Crystal & Space group & Functional & Heat of formation [eV atom⁻¹] & measured \\
\hline
KFeO$_{2}$ (potassium ferrite) & Pna2$_{1}$ & DFT (PBE) & -1.53 & KFeO2 (Pbca): formation enthalpy = -691 kJ/mol (298 K, thermochemical tables) \\
NaMo$_{2}$O$_{4}$ & P$\bar{1}$ & r2SCAN+U & -1.92 & - \\
Os3C4O4Br8 & P1 & r2SCAN+rVV10 & -0.55 & - \\
Ruddlesden–Popper K$_{2}$Eu$_{2}$Ti$_{3}$O$_{10}$ & - & r2SCAN meta-GGA & -3.08 & - \\
RhGeSe & P2$_{1}$/c & r2SCAN meta-GGA & -0.50 & - \\
ScNbFeSi$_{2}$ & C2/m & r2SCAN meta-GGA & -0.62 & - \\
K$_{2}$Mn$_{2}$HF$_{5}$ & P4/mmm & r2SCAN+U & -2.56 & - \\
PtH & F-43m & r2SCAN meta-GGA & 0.13 & - \\
ZrTa$_{2}$ReOs$_{2}$ & Pmma & r2SCAN meta-GGA & -0.48 & - \\
Pb2ThO4 & P4/nmm & r2SCAN+rVV10 & -2.53 & - \\
KOsO$_{3}$ & R$\bar{3}$ & r2SCAN meta-GGA & -1.41 & - \\
trigonal potassium hexafluorogermanate & - & DFT (PBE) & -2.74 & formation enthalpy = -2603 kJ/mol (298 K) \\
Li3CuSbO5 & P-1 & DFT (PBEsol) & -1.59 & - \\
CaPt(CN)$_{4}$ & P4/mmm & r2SCAN meta-GGA & -0.23 & - \\
NaBa$_{2}$GdTe$_{4}$ & I$\bar{4}$2d & r2SCAN+rVV10 & -1.61 & - \\
BaCo$_{2}$S$_{3}$ & Cmcm & r2SCAN meta-GGA & -1.09 & - \\